DFT results

| Formula | Symmetry | System | Method | Theoretical E_g^dir [eV] | experiment |
|---|---|---|---|---|---|
| InScAl2O6 | I-42m | - | mBJ | 3.493 | - |
| ordered WSe1.75S0.25 | Cm | - | PBE | 1.197 | - |
| ordered Mg0.5Zn0.5O | R-3m | uniaxially strained by +3% along [11-20], zero transverse strain | PBEsol | 1.999 | Mg0.5Zn0.5O (alloy, P63mc): band gap = 4.5 eV (film) |
| Zr3SiO8 | R-3m | - | LDA | 3.405 | - |
| baddeleyite (zirconium dioxide) | - | - | LDA | 3.712 | smallest direct gap = 5.3 eV (monoclinic, electron energy loss spectroscopy) |
| ordered Cd0.5Zn0.5S0.75Se0.25 | P3m1 | (0001) biaxial strain, ε = +1.5% | B3LYP | 2.196 | - |
| YScTa2O8 | P2 | - | GW (G0W0 from PBEsol) | 6.084 | - |
| Zn2SnGeO6 | R3 | +2.25% biaxial strain in the (0001) plane, other dimensions held | HSE06@PBE | 3.417 | - |